First-principles data

Calculations on Tl6Sb5Bi (P-4m2, no. 115) with optB88-vdW yield a volume of 40.6 Å³/atom.
With MACE-MPA-0 (machine-learned potential), we obtain for YScO3 (Pnma, no. 62) a volume of 12.5 Å³/atom.
With r2SCAN, we obtain for Co3Ni2Si10 (Immm, no. 71) (-2% biaxial strain in the (001) plane) a volume of 12.3 Å³/atom.
With PET-OMat-S (machine-learned potential), we obtain for TiAs (Fm-3m, no. 225) (-1.5% biaxial strain in the (001) plane) a volume of 17.1 Å³/atom.
Calculations on MgZn3S2Se2 (P3m1, no. 156) with PET-MAD-S 1.6 (machine-learned potential) yield a volume of 21.9 Å³/atom.
Calculations on Ba2FeTaO6 (Fm-3m, no. 225) with CHGNet 0.3.0 (machine-learned potential) yield a volume of 13.8 Å³/atom.
Calculations on Au5Ag2 (R-3m, no. 166) with EAM (force field) yield a volume of 16.9 Å³/atom.
With PBEsol, we obtain for BaSrZr2O6 (P4/mmm, no. 123) a volume of 14.4 Å³/atom.
With optB88-vdW, we obtain for SrH4O3 (Pmc2_1, no. 26) (+0.8% biaxial strain in the (100) plane) a volume of 9.3 Å³/atom.
With PBEsol+D3, we obtain for In5GaSe5S (P3m1) (+1.5% uniaxial strain along [1-100]) a volume of 26.8 Å³/atom.
With PBE+D3(BJ), we obtain for AlB3As4 (Pmm2, no. 25) a volume of 19.1 Å³/atom.
Calculations on RhCo (Cmmm, no. 65) with PET-OMat-S (machine-learned potential) yield a volume of 13.1 Å³/atom.
Experimentally, unstrained ZnSe (F-43m) has a volume of 22.76 Å³/atom (diffraction). Calculations on zinc-blende ZnSe (F-43m) (+1% biaxial strain in the (001) plane) with PBEsol yield a volume of 22.6 Å³/atom.
With PET-OMat-S (machine-learned potential), we obtain for Fe5Co3PtNi (Amm2, no. 38) (+1% biaxial strain in the (001) plane) a volume of 11.8 Å³/atom.
Calculations on KAg2AuO2 (Imm2, no. 44) with MACE-MPA-0 (machine-learned potential) (remark: doubtful: it relaxed to a cell whose proportions differ from the given one's by over 8%) yield a volume of 21.0 Å³/atom.
Calculations on NbSi7C8 (Cm, no. 8) with SevenNet-0 (machine-learned potential) yield a volume of 10.9 Å³/atom.
Calculations on Al4ZrC4 (P-3m1) (at 16 GPa) with MACE-MPA-0 (machine-learned potential) yield a volume of 11.1 Å³/atom.
Calculations on NbWO5 (I4mm, no. 107) (at 4 GPa) with r2SCAN yield a volume of 17.8 Å³/atom.
Calculations on chalcopyrite CdSnAs2 (I-42d, no. 122) with revTPSS yield a volume of 28.5 Å³/atom.
Experimentally, unstrained CsCu2I3 (Cmcm) has a volume of 35.30 Å³/atom (diffraction). Calculations on CsCu2I3 (Cmcm) (+0.75% biaxial strain in the (010) plane) with r2SCAN yield a volume of 36.6 Å³/atom.
Calculations on TiVSi4 (F222, no. 22) (-1.2% biaxial strain in the (100) plane) with PBE yield a volume of 13.2 Å³/atom.
In experiments on InPS4 (I-4), the volume is 23.87 Å³/atom (diffraction). With PBEsol, we obtain for InPS4 (I-4, no. 82) a volume of 23.8 Å³/atom.
Experimentally, unstrained CuTaN2 (R-3m) has a volume of 12.38 Å³/atom (293 K, diffraction). Calculations on delafossite-type CuTaN2 (-3% uniaxial strain along [1-100]) with PET-OMAD-S (machine-learned potential) yield a volume of 12.0 Å³/atom.
Calculations on Nb2Si2CGe3 (Amm2, no. 38) with PET-OMat-S (machine-learned potential) yield a volume of 19.0 Å³/atom.
When unstrained BiFeO3 (R3c) is measured, the volume is 12.46 Å³/atom (298 K, diffraction). Calculations on BiFeO3 (R3c) (+1% biaxial strain in the (0001) plane) with MACE-MPA-0 (machine-learned potential) (remark: not the ground state) yield a volume of 13.3 Å³/atom.
With PET-OMat-S+D3(BJ) (machine-learned potential), we obtain for ordered CdS0.5Te0.5 (P3m1, no. 156) a volume of 29.8 Å³/atom.
With SCAN, we obtain for ordered Sn0.5Si0.5O2 (Cmmm, no. 65) (-3% biaxial strain in the (001) plane) a volume of 9.5 Å³/atom.
Calculations on CdZn2SnSe2Te2 (Cmm2, no. 35) with PBE yield a volume of 31.1 Å³/atom.
Experimentally, Li2PdO2 (Immm) has a volume of 10.41 Å³/atom (diffraction). Calculations on Li2PdO2 (Immm, no. 71) with SevenNet-0 (machine-learned potential) yield a volume of 10.8 Å³/atom.
With PBEsol, we obtain for ordered CoGe0.5Si0.5 (P2_1, no. 4) (+0.5% biaxial strain in the (001) plane) a volume of 11.4 Å³/atom.
With PET-OMAD-S (machine-learned potential), we obtain for RuNiCu (Fmm2, no. 42) (at 5 GPa) a volume of 11.8 Å³/atom.
With PBEsol, we obtain for In4AlAs5 (I-4m2) a volume of 27.0 Å³/atom.